Computed values

crystal; symmetry; case; functional; remark; result; measured
monoclinic Sc3In2N5; C2/m, No. 12; neutral missing N atom (VN) (next to 3 In and 3 Sc), supercell size: 30 atoms; PW91; -; "calculated largest gap near E_F 0.582 eV; calculated electronic gap between occupied and empty levels 0.000 eV"; -
orthorhombic TiW; Cmmm, No. 65; -; r²SCAN+rVV10; doubtful: it includes the strain energy of another functional's geometry; formation enthalpy 0.01 eV atom⁻¹; -
orthorhombic GeSi3; Pmn21, No. 31; neutral missing Ge atom (VGe), biaxial ε_∥ = +1.5% on (001), 32 atoms/cell; AM05; doubtful; "cell spin magnetic moment 0.220 Bohr magnetons; largest local spin magnetic moment μ_spin 0.019 Bohr magnetons"; -
monoclinic In3Al2P4As; Cm, No. 8; neutral missing Al atom (VAl) (site 1 of 2), 30-atom cell, chemical potentials of the pure elements; LDA; doubtful; defect formation enthalpy ΔH_f 4.15 eV; -
YInO3; Pm; -; r2SCAN; -; conduction-band effective mass 0.35 m0; -
rhombohedral Zn2AsBr; R3m, No. 160; -; LDA; -; volume 23.4 Å3/atom; -
tetragonal HfSnO4; I41md, No. 109; neutral antisite Hf on the Sn sublattice (HfSn), 24-atom cell, chemical potentials of the pure elements; PBEsol; -; defect formation enthalpy ΔH_f -5.73 eV; -
monoclinic Hf3S4Se2; Cm, No. 8; 2D slab, 2 ML; PBE; doubtful; conduction-band effective mass 0.39 m0; -
orthorhombic AgGaOS; Pmm2, No. 25; -; PBE+D3(BJ); doubtful; electronic DOS in a window of about ±0.4 eV centered on the Fermi energy 0.102 states/eV per atom; -
LaLiOS; P4/nmm; -; WC; -; "calculated largest gap near E_F 3.102 eV; calculated electronic gap between occupied and empty levels 3.102 eV"; -
orthorhombic CsO3Cl; Pmn21, No. 31; (100) facet, slab thickness = 6.6 Å; r2SCAN; -; EA 0.61 eV; -
tetragonal Ti2HfCN2; I4/mmm, No. 139; B dopant on a N site (BN), 1 in every 10 substituted; PBEsol; -; "lattice parameter a 3.111 angstrom; c lattice constant 12.97 angstrom; average distance from the dopant site to its 6 nearest neighbors 2.196 angstrom; change in average atomic volume 1.095 %"; -
ε-Ag3Sn; Pmmn, No. 59; (100) facet, slab thickness = 7.3 Å; PBE+D3(BJ); -; electronic DOS in a window of about ±0.2 eV centered on the Fermi energy 0.315 states/eV per atom; -
ZrSn2SeS5; -; 2D slab; PBE; -; conduction-band effective mass 0.65 m0; -
tetragonal RuNiSi4; P4/mmm, No. 123; (101) facet, slab thickness = 6.4 Å; PBE; -; electronic DOS in a window of about ±0.2 eV centered on the Fermi energy 0.423 states/eV per atom; -
monoclinic InGa4Sb5; Cm, No. 8; -; PBEsol; -; "lattice parameter a 14.53 angstrom; cell length b 4.373 angstrom; c lattice constant 10.74 angstrom"; -
α-cesium chloride; -; -; revPBE; doubtful: it includes the strain energy of another functional's geometry; formation enthalpy -1.82 eV atom⁻¹; formation enthalpy -443.1 kJ/mol (298.15 K, evaluated thermochemical data)
orthorhombic GaAlAs2; Pmn21, No. 31; (100) facet, slab thickness = 6.0 Å; HSE06@PBE; -; calculated lowest direct bandgap 0.945 eV; -
rhombohedral Na2TaNbO6; R3, No. 146; -; PBEsol; -; bulk modulus B 128 GPa; -
trigonal Bi5SbTe6; P3m1, No. 156; neutral missing Te atom (VTe) (site 3 of 6), 36-atom cell, chemical potentials of the pure elements; PBE+D3(BJ); -; defect formation enthalpy ΔH_f 1.95 eV; -
orthorhombic TiTaS2; Imm2, No. 44; (100) facet, slab thickness = 8.2 Å; PBEsol; -; WF 3.91 eV; -
CsCl-type cesium iodide; Pm-3m, No. 221; -; PBE; -; "lattice parameter a 4.668 angstrom; density 4.242 g cm⁻³; mean distance to the closest neighbouring atom 4.043 angstrom; min. internuclear distance 4.043 angstrom"; a = 4.56 Å (CsCl type (B2), 298 K), density 4.51 g/cm³ (CsCl type)
monoclinic Mg2SSe; Cm, No. 8; neutral missing Se atom (VSe) (site 2 of 3), 36-atom cell, chemical potentials of the pure elements; r2SCAN; -; defect formation enthalpy ΔH_f 4.44 eV; -
Al2Cu; P-3m1; Ag substituting for Cu, 1 in 9; r2SCAN; -; energy of substitution 0.39 eV; -
rhombohedral Ge3C; R3m, No. 160; (11-20) facet, slab thickness = 7.3 Å; PBE; -; electronic DOS in a window of about ±0.2 eV centered on the Fermi energy 0.228 states/eV per atom; -
Pd3IrPt2Ge3; Pm; -; PBEsol; -; formation enthalpy -0.40 eV atom⁻¹; -
rhombohedral CoAl4; R-3m, No. 166; -; SevenNet-l3i5 (machine-learned potential); -; volume 15.0 Å3/atom; -
tetragonal TiNbN2; I41/amd, No. 141; (001) facet, slab thickness = 6.5 Å; PBE; -; surface energy per unit area 1.27 J/m²; -
orthorhombic ZrVP; Pnma, No. 62; (100) facet, slab thickness = 9.8 Å; r2SCAN; doubtful: it includes the strain energy of another functional's geometry; surface energy per unit area 2.45 J/m²; -
CsGaS2-mC16; C2/c; neutral S vacancy, 32-atom cell; rSCAN; -; "calculated largest gap near E_F 2.525 eV; calculated electronic gap between occupied and empty levels 2.525 eV"; -
tetragonal Ti4CN; I-4m2, No. 119; (100) facet, slab thickness = 8.3 Å; PET-OMAD-S (machine-learned potential); -; surface energy per unit area 1.94 J/m²; -
rhombohedral GaAlP2; R3m, No. 160; (11-20) facet, slab thickness = 5.8 Å; PBEsol; -; "mean distance to the closest neighbouring atom 2.337 angstrom; slab thickness d between the centres of the outermost atoms 4.261 angstrom; min. internuclear distance 2.317 angstrom"; -